First-principles data

- Tl6ICl5 (C2/m): r2SCAN+rVV10 computed direct band gap with SOC 2.11 eV
- C20H20Cl2N4PtS4 (P-1, #2): r2SCAN+rVV10 computed direct band gap with SOC 2.29 eV
- MgZnSnSe4 (I-4, #82): r2SCAN+rVV10 computed direct band gap with SOC 1.58 eV
- K6Po2O (P-3m1): r2SCAN+rVV10 computed direct band gap with SOC 1.24 eV
- Sr3Sb2 (P-3m1, #164): r2SCAN+rVV10 computed direct band gap with SOC 1.19 eV
- ordered Cs1.5K0.5ThS3 (C2/m, #12): r2SCAN+rVV10 computed direct band gap with SOC 2.30 eV
- Li2TlAsS4 (I-42m, #121): DFT-r2SCAN computed direct band gap with SOC 1.78 eV
- Sr8Sb4OF2 (I4/mmm, #139): r2SCAN+rVV10 computed direct band gap with SOC 1.14 eV
- Rb3Ca2PaTe6 (C2/m, #12): r2SCAN+rVV10 computed direct band gap with SOC 1.22 eV
- CsI3 (Pnma): r2SCAN+rVV10 computed direct band gap with SOC 1.90 eV; vs measured: band gap = 1.79 eV (single crystal)
- Cs2RbSn2F7 (C2/m, #12): DFT-r2SCAN computed direct band gap with SOC 3.76 eV
- NaTlSn2I6 (R3, #146): r2SCAN+rVV10 computed direct band gap with SOC 1.13 eV